Simulation summary

* Ti2CuPb (space group P4/mmm): HSE12s softest optical mode frequency at q = 0 (negative if unstable) 80.75 cm-1
* InGa2Se2 (space group Cm), on the lattice of InGa2Te2: HSE06 hybrid DFT calculated bandgap 0.00 eV
* VRu₂ intermetallic (space group Immm), -0.8% biaxial strain in the (100) plane: r2SCAN meta-GGA softest optical mode frequency at q = 0 (negative if unstable) 84.56 cm-1
* beryllium lead nitride (BePbN₂) (space group I-42d): DFT (PBEsol) (remark: without LO-TO splitting) top zone-centre optical mode 633 cm-1
* PdGe2 (space group Pnnm): r²SCAN+rVV10 V/N 17.4 Å^3/atom
* Au₂AgZn intermetallic (space group P4/mmm): r2SCAN meta-GGA near-Fermi-level density of states (DOS, window half-width ≈ 0.2 eV) 0.253 states/eV per atom, average vF 12.05 10⁵ m/s, ħω_p (directional average) 8.616 eV, in-plane Drude plasma frequency 8.952 eV, c-axis unscreened plasma energy 7.901 eV, bulk resistivity × MFP, directional mean 9.066 10⁻¹⁶ Ω m²
* SrCaLi2P2 (space group P-3m1): DFT (PBEsol) Debye temperature derived from elastic moduli 457.0 K
* KHBr₂ (space group I4/mcm): r²SCAN+D3(BJ) softest optical mode frequency at q = 0 (negative if unstable) 38.60 cm-1, relative permittivity εr (electronic contribution, averaged over directions) 2.846, orientationally averaged refractive index in the long-wavelength limit 1.687, linear birefringence (e-ray index minus o-ray index) -0.184
* niobium palladium carbide (Nb₂PdC) (space group R-3m): SevenNet-0 (machine-learned potential) (remark: without LO-TO splitting) top zone-centre optical mode 589 cm-1
* In₅GaP₅Bi (space group Pmm2): TASK calculated min. direct gap 0.353 eV
* WAu₂Ag intermetallic (space group P4/mmm): PET-MAD-S 1.6 (machine-learned potential) elastic stiffness constant C44 50.04 GPa, Poisson's ratio νH in the Hill approximation 0.369, speed of sound (longitudinal, polycrystalline) 3.422 km/s, transverse sound velocity vt of the polycrystalline aggregate 1.557 km/s, Debye temperature derived from elastic moduli 203.4 K
* LaLuZrGa₂ intermetallic (space group I-4m2), at 8 GPa: optB88-vdW V/N 22.4 Å^3/atom
* Cd2HgIn3Sb3S3 (space group Cm): DFT (PBEsol) G_Hill 17.39 GPa, polycrystalline Young's modulus (Hill) 46.32 GPa, highest zone-center phonon frequency of the computed cell 277.7 cm-1, energy of mixing ΔE_mix (reference states: CdInSbS and HgInSbS, both in space group R3m) -1.124 meV per atom, Poisson's ratio νH in the Hill approximation 0.332, speed of sound (longitudinal, polycrystalline) 3.482 km/s
* NiAs-type niobium(II) sulfide, +1.5% biaxial strain in the (10-10) plane: r2SCAN meta-GGA length of lattice vector c 6.727 Å, ρ 6.555 g/cm³, mean distance to the closest neighbouring atom 2.536 Å, shortest bond length from Nb to its first coordination sphere 2.536 Å, largest Nb–ligand distance in the first coordination shell 2.542 Å, strain along the (10-10) plane normal -1.570 %; vs measured: unstrained NbS (P63/mmc): a = 3.32, c = 6.46 Å (diffraction)
* barium strontium aluminum oxide (BaSr₂Al₄O₉) (space group R-3m): DFT (PBEsol) average electron effective mass 0.50 m_e
* MnMgC₂O₆ (space group R-3): HISS maximum local spin moment 4.526 μB
* LaZn4Ag2 (space group I4/mmm): PET-OMAD-S (machine-learned potential) V/N 17.5 Å^3/atom
* LaYCo intermetallic (space group Immm), at 2 GPa: DFT (PBEsol) (remark: doubtful: the average over energy may be far from the value at the Fermi level itself, and can even change the other way) near-Fermi-level density of states (DOS, window half-width ≈ 0.2 eV) 0.918 states/eV per atom
* Y₄InZn intermetallic (space group P4/mmm): SevenNet-0 (machine-learned potential) softest optical mode frequency at q = 0 (negative if unstable) 37.41 cm-1
* Sc₃GeTe₂ (space group P-3m1), on the lattice of Y3GeTe2: DFT (PBEsol) ρλ product along [001] 25.58 10⁻¹⁶ Ω m²
* SiO₂ (silicon(IV) oxide) (space group C222₁), +4.5% uniaxial strain along [001], other dimensions held: optB88-vdW (remark: doubtful: the cell's symmetry or starting geometry may have kept it from a lower structure) calculated min. direct gap 5.469 eV; vs measured: unstrained SiO2 (P42/mnm): optical gap 8.75 eV (single crystal, 290 K, optical absorption threshold)
* strontium osmium oxide (SrOs₂O₆) (space group P-31m): DFT (PBEsol) (remark: without LO-TO splitting) top zone-centre optical mode 654 cm-1
* LaPdAu₂ intermetallic (space group R3m): HSE06 hybrid DFT near-Fermi-level density of states (DOS, window half-width ≈ 0.2 eV) 0.376 states/eV per atom, average vF 6.128 10⁵ m/s
* Cs₃Bi₂Br₉ (caesium bismuth bromide) (space group P-3m1): HSE06 hybrid DFT calculated min. direct gap 3.318 eV; vs measured: optical gap 2.6 eV (trigonal layered perovskite derivative, powder, UV-vis diffuse reflectance)
* Nb₂SiGeSe₂ (space group P-4m2): PET-OMat-S (machine-learned potential) (remark: doubtful: it includes the strain energy of another functional's geometry) energy of mixing ΔE_mix (reference states: NbSiSe and NbGeSe, both in space group P4/nmm) -3.731 meV per atom
* BN (space group F-43m), +2.4% biaxial strain in the (110) plane: GFN1-xTB (tight binding) calculated min. direct gap 8.954 eV; vs measured: BN (hexagonal (h-BN), P63/mmc): smallest direct gap 6.4 eV (film, 300 K, photocurrent spectroscopy)
* NaLi₂BrI₂ (space group I4/mmm), at 4 GPa: HSE06 hybrid DFT V/N 23.4 Å^3/atom
* ScAgIn₂ intermetallic (space group Fm-3m): DFT (PBEsol) (remark: without LO-TO splitting) top zone-centre optical mode 193 cm-1
* ZnMg₃S₃Se (space group R3m): r²SCAN+D3(BJ)-ATM relative permittivity εr (electronic contribution, averaged over directions) 4.288, orientationally averaged refractive index in the long-wavelength limit 2.071, linear birefringence (e-ray index minus o-ray index) -0.027
* InSbO₄ (indium antimonate) (space group I-4): HSE06 hybrid DFT V/N 23.6 Å^3/atom
* barium cadmium tin oxide (Ba₃CdSn₂O₈) (space group Pm): DFT (PBEsol) ΔHf -2.08 eV atom⁻¹
* In₂AlP₂Sb (space group P3m1), on the lattice of In2AlP2As: HSE06 hybrid DFT calculated bandgap 1.34 eV